[PBEsol+DMFT] titanium indium oxide (Ti3InO) (Cmcm, No. 63), at 9 GPa: largest paramagnetic-state d-shell local moment at long times = 0.212 μB, largest instantaneous d-electron local moment = 1.641 μB, quasiparticle mass enhancement = 1.276
[r2SCAN] lutetium selenide (Lu6Se5) (C2/m, No. 12): frequency of the lowest Γ-point optical mode (negative values denote imaginary frequencies) = 34.04 cm-1
[r2SCAN+D3(BJ)-ATM] Zr4C3O (R-3m, No. 166): computed E_gap = 0.00 eV
[HSEsol] strontium iridium indium germanide (Sr2Ir4InGe3) (P-4m2, No. 115): V/N = 18.9 Å^3/atom
[MACE-MPA-0 (machine-learned potential)] RhCo3Ni2 intermetallic (Amm2, No. 38), -1.2% biaxial strain in the (001) plane: V/N = 11.4 Å^3/atom
[DD-r2SCANH] CaHfN2O8 (P-3, No. 147): computed minimum direct band gap = 7.031 eV
[SOGGA11] strontium zirconium titanium oxide (Sr2ZrTiO6) (C2/m, No. 12) (remark: doubtful): direction-averaged hole mass m_h (harmonic mean) = 1.827 m_e
[r2SCAN+D3(BJ)] titanium niobium sulfide (TiNb3S8) (P-3m1, No. 164), -3% biaxial strain in the (0001) plane: V/N = 18.3 Å^3/atom
[LDA] hexagonal molybdenum disilicide (remark: doubtful: the gap is so narrow that the bands may be crossed or inverted): computed minimum direct band gap = 0.507 eV
[PET-OMat-S (machine-learned potential)] CoCu7 intermetallic (P2/m, No. 10) (remark: without LO-TO splitting): highest phonon wavenumber at q = 0 (without LO–TO splitting) = 260 cm-1
[PBEsol] PbCd3SeTe3 (Pmm2, No. 25), +0.5% biaxial strain in the (001) plane: V/N = 35.5 Å^3/atom
[PET-OMAD-S (machine-learned potential)] mercury zinc sulfide (Hg2Zn3S5) (R3m, No. 160), -2% uniaxial strain along [1-100]: ΔE vs. the undeformed cell = 1.656 meV per atom, tension-positive uniaxial stress = -1.229 GPa
[PBEsol] tin dioxide (Fd-3m, No. 227): V/N = 14.9 Å^3/atom; vs measured: SnO2 (P42/mnm): volume 11.91 Å³/atom (diffraction)
[GFN1-xTB (tight binding)] In2Al2NAs3 (Pmm2, No. 25), -2% uniaxial strain along [001] (remark: doubtful: it relaxed to a cell whose proportions differ from the given one's by over 8%): V/N = 20.0 Å^3/atom
[PBEsol] TiFeNi2 (I4/mmm), on the lattice of TiFePt2 (remark: doubtful): bulk modulus K = 69 GPa
[DSH] CH3N3O2Se (P-1, No. 2), at 8 GPa: computed E_gap = 6.47 eV
[PBEsol] lanthanum lutetium selenide (La6LuSe8) (Fm-3m, No. 225): Poisson's ratio ν_H in the Hill approximation = 0.277, polycrystalline longitudinal elastic wave velocity v_l = 4.210 km/s, v_t (polycrystal) = 2.338 km/s, θ_D from elastic constants = 253.8 K
[r2SCAN-L] HgGeTeO6 (P312, No. 149): direction-averaged hole mass m_h (harmonic mean) = 1.006 m_e
[HISS] Pt10GaPb intermetallic (Pmmm, No. 47): V/N = 15.5 Å^3/atom
[HSE06] MnFe2Al3 intermetallic (P4/mmm, No. 123) (remark: doubtful: it relaxed to a cell whose proportions differ from the given one's by over 8%): V/N = 13.9 Å^3/atom
[HSE06+D3(BJ)] C23H11F5Te2S2 (P-1, No. 2): frequency of the lowest Γ-point optical mode (negative values denote imaginary frequencies) = 28.59 cm-1
[PET-OMAD-S (machine-learned potential)] paraelectric lithium tantalate, +2.25% shear strain between [0001] and [1-100]: ΔE vs. the undeformed cell = 1.811 meV per atom, τ_shear = 2.551 GPa
[rev-vdW-DF2] magnesium aluminum selenide (MgAl2Se4) (R-3m, No. 166): V/N = 24.2 Å^3/atom
[PBEsol] cesium cadmium indium chloride (Cs4CdIn2Cl12) (R-3m, No. 166): enthalpy of formation = -1.60 eV per atom